DFT results

CrRb2F6 (Fm-3m), (001) in-plane biaxial strain of +1%; MACE-MPA-0 (machine-learned potential); volume 21 Å³/atom [measured: unstrained CrRb2F6 (Fm-3m): volume = 17.20 Å³/atom (diffraction)]
BeHgCdTe3 (P3m1), +1.5% strain applied along the [1-100] axis; PBE+D3(BJ); volume 30 Å³/atom
AlScBi2O6 (P4/mmm), pressure: 6 GPa; PET-OMAD-S (machine-learned potential); volume 11 Å³/atom
Si3C2Ge (Cmc21); DFT (r2SCAN) (remark: doubtful: it includes the strain energy of another functional's geometry); formation energy 0.1 eV/atom